Simulation summary

Crystal & Space group & Case & Theory & Remark & Conduction band minimum below the vacuum level [eV] & experiment \\
\hline
ZrTiO4 & P21212 & (010) surface, 10.3 Å film & DFT (PBEsol) & - & 3.7 & - \\
(11-20) Ga$_{2}$NAs surface & No. 160 & t$_{film}$ = 5.4 Å & DFT (PBE) & - & 4.5 & - \\
MgP$_{2}$SnS$_{6}$ & No. 5 & 2D sheet, 1-layer slab & HSE06@PBE & - & 3.5 & - \\
SbInSeTe$_{2}$ & No. 160 & 2D sheet, 2-layer & DFT-LDA & doubtful & 4.5 & - \\
(001) alpha-cristobalite germanium dioxide surface & No. 92 & t$_{film}$ = 11.0 Å & r2SCAN+rVV10 & - & 6.2 & - \\
(010) SnGe$_{2}$C$_{3}$ surface & No. 44 & 15.0 Å thick hydrogen-passivated film & DFT (PBE) & - & 2.6 & - \\
(11-20) InGaSb$_{2}$ surface & No. 156 & t$_{film}$ = 6.7 Å & r2SCAN meta-GGA & - & 4.4 & - \\
(11-20) YSeH surface & No. 187 & t$_{film}$ = 7.6 Å & LAK & - & 3.1 & - \\
(001) rock-salt lead telluride surface & - & t$_{film}$ = 12.9 Å & HSE06@PBE & - & 3.3 & PbTe (Fm-3m): electron affinity 4.6 eV (photoemission) \\
TiO2 & - & (110) film, about 10 Å thick & DFT (PBEsol) & - & 6.0 & - \\
HfZrO4 & Pmmn & (010) surface, 7.1 Å film & LAK & - & 2.1 & - \\
cadmium chloride (CdCl$_{2}$) & No. 166 & 2D sheet, 1-layer slab & HSE06@PBE & - & 3.7 & - \\
GeSiO4 & Pc & (010) surface, 15.3 Å film & PBE0@PBE & - & 4.2 & - \\
In$_{2}$SeS & No. 160 & 2D sheet, 4-layer & PBE+D3(BJ) & doubtful & 5.2 & - \\
aluminum phosphide (AlP) & No. 166 & (0001) face, t$_{film}$ = 6.6 Å & HSE06 hybrid DFT & - & 3.1 & - \\
GaAl4As3Sb2 & R3m & (11-20) surface, 6.2 Å film & DFT (PBEsol) & - & 5.0 & - \\
NaHS & P21/m & (100) surface, 11.3 Å film & DFT-LDA & - & 2.2 & - \\
(100) Mg$_{3}$SSe$_{2}$ surface & No. 119 & t$_{film}$ = 8.3 Å & DFT (PBEsol) & - & 3.4 & - \\
Ge$_{2}$Bi$_{3}$SbTe$_{8}$ & No. 6 & 2D sheet, 1-layer slab & DFT-LDA & - & 4.5 & - \\
(11-20) MoSiC$_{2}$ surface & No. 186 & t$_{film}$ = 6.1 Å & DFT-LDA & - & 5.0 & - \\
3C-SiC & F-43m & (110) surface, 13.9 Å film, hydrogen-capped & DFT-LDA & - & 3.3 & - \\
(110) K$_{3}$GaP$_{2}$ surface & No. 15 & t$_{film}$ = 21.8 Å & HSE06@PBE & - & 2.2 & - \\
LaNbN$_{2}$Cl$_{2}$ & No. 160 & 2D sheet, 1-layer slab & optB88-vdW & doubtful & 5.6 & - \\
GST124 (GeSb$_{2}$Te$_{4}$) & No. 160 & 2D sheet, 2-layer & r2SCAN+rVV10 & doubtful & 5.2 & - \\